First-principles data

1. Ca₂PbBr₆ (P3̄1m): r2SCAN (remark: doubtful: it includes the strain energy of another functional's geometry) formation enthalpy -2.02 eV atom⁻¹
2. chalcopyrite AgGaS₂ (I4̄2d), ε_biax = -1.6% in the (100) plane: HSE06 theoretical direct gap Eg,dir 2.317 eV, harmonic mean of the directional hole effective masses 0.574 mₑ, E_strain 2.613 meV/atom, average in-plane normal stress (+ tensile, − compressive) -1.126 GPa [experimental value: unstrained AgGaS2 (I-42d): band gap = 2.56 eV]
3. H₆SeSBr₂ (R3m): HSE06+BSE exciton binding energy (lowest direct state) 0.754 eV, lowest bright exciton energy 4.859 eV, refractive index at 589 nm including excitonic effects 2.250
4. Ca₂Au₄GaGe₃ (P4̄m2): LDA DOS near EF (about ±0.2 eV) 0.417 states/eV per atom
5. InAlTeSe₂ (Cm), with the lattice vectors of InAlTeS₂: rVV10 theoretical Eg 0.39 eV
6. half-Heusler ZrPdPb: LDA CBM effective mass 0.51 mₑ
7. LiCu₂AgZrSe₄ (P4̄2m): HSE06 theoretical Eg 2.45 eV
8. LiIrSi₂O₆ (R3): RPA@r2SCAN formation enthalpy -2.06 eV atom⁻¹
9. Au₄SnGeSb₂ (Imma), ordered Imma structure with 46% unlike-atom pairs: r2SCAN+SOC (remark: doubtful: it includes the strain energy of another functional's geometry) energy relative to the ordered P2/m structure 0.126 meV/atom
10. TaTi₂ (Fd3̄m): PBEsol C44 3.36 GPa, largest single-site spin moment (m_max) 0.529 Bohr magnetons, νH 0.469, longitudinal sound velocity vl (polycrystalline) 4.046 km/s, speed of sound (shear waves, polycrystal) 0.985 km/s, Debye characteristic temperature from elastic data 130.8 K
11. UPtSn (P-62m), +0.5% uniaxial strain along [1-100]: PET-OMat-S (machine-learned potential) atomic volume 22.3 A^3/atom [experimental value: unstrained UPtSn (F-43m): volume = 24.14 Å³/atom (diffraction)]
12. AgCuAl₂S₄ (I4̄2m): HSE06 theoretical Eg 2.64 eV
13. BaSnF₆ (Fm3̄m), ε_biax = +0.8% in the (111) plane: r2SCAN theoretical direct gap Eg,dir 6.741 eV
14. CaAuAs (I4₁md): r2SCAN+D3(BJ) DOS near EF (about ±0.2 eV) 0.275 states/eV per atom
15. Cd₆Be₂Se₅Te₃ (P3m1): r2SCAN harmonic mean of the directional hole effective masses 0.309 mₑ
16. Au4AgCuAl2 (R-3m): AM05 (remark: doubtful: it includes the strain energy of another functional's geometry) formation enthalpy -0.27 eV atom⁻¹
17. Sn5S4Se6 (P3m1): PET-OMat-S (machine-learned potential) (remark: doubtful: it includes the strain energy of another functional's geometry) formation enthalpy -0.33 eV atom⁻¹
18. MgCdPbHgSe₄ (I4̄), pressurized to 1.5 GPa: PBE0 theoretical Eg 2.29 eV
19. C₅H₉NO₆S (P1̄), uniaxially strained by +1.5% along [001]: PET-OMAD-S+D3(BJ) (machine-learned potential) atomic volume 9.4 A^3/atom [experimental value: unstrained C5H9NO6S (P-1): volume = 10.08 Å³/atom (295 K, diffraction)]
20. Cs4Ag2AsP (Amm2): MACE-MPA-0+D3(BJ) (machine-learned potential) formation enthalpy -0.32 eV atom⁻¹
21. ilmenite-type MgGeO3 (R-3), -1.5% uniaxial strain along [1-100], other dimensions held: mBJ CBM effective mass 0.43 mₑ
22. alpha-Mg₂C₃, pressurized to 12 GPa: r2SCAN strong-absorption edge at α = 10 × 10⁴ cm⁻¹ 3.386 eV, reflectivity at 589 nm 20.66 %, refractive index at 589 nm 2.667, imaginary refractive index (589 nm) 0.000, refractive index at 193 nm 1.021, imaginary refractive index (193 nm) 1.012
23. CH₇N₇O₄ (Pc): LMBJ theoretical direct gap Eg,dir 4.235 eV
24. Cs₂ReF₆ (P3̄m1), ε_biax = -0.75% in the (0001) plane: r2SCAN total magnetic moment per atom 0.33 μ_B/atom
25. AuCl₃ (P2₁/c), ε_biax = +2% in the (001) plane: LDA (remark: doubtful) harmonic mean of the directional hole effective masses 2.125 mₑ
26. Ca₂ScBiO₆ (R3̄): LDA (remark: doubtful: it includes the strain energy of another functional's geometry) formation enthalpy -2.78 eV atom⁻¹
27. HfFe5 (F-43m), +1% biaxial strain in the (001) plane: LDA atomic volume 12.1 A^3/atom
28. Sr₂Zn₂As₃ (C2/m): AM05 (remark: doubtful: the gap is so narrow that the bands may be crossed or inverted) theoretical Eg 0.05 eV
29. W₃VS₈ (P6̄m2): r2SCAN+D3(BJ) lattice constant a 3.169 Å, lattice parameter c 24.58 Å, ρ_calc 6.673 g/cm^3, mean nearest-neighbour distance 2.391 Å
30. BaZrPd₂Sb₂ (P3̄m1), (0001) in-plane biaxial strain of +3%, no out-of-plane cell relaxation: SCAN DOS near EF (about ±0.2 eV) 0.470 states/eV per atom
31. Cd₄BeSTe₄ (R3m): PET-OMAD-S (machine-learned potential) B0 46 GPa
32. TiTa₃B₄ (Pmm2): vdW-DF3-opt2 DOS near EF (about ±0.2 eV) 0.250 states/eV per atom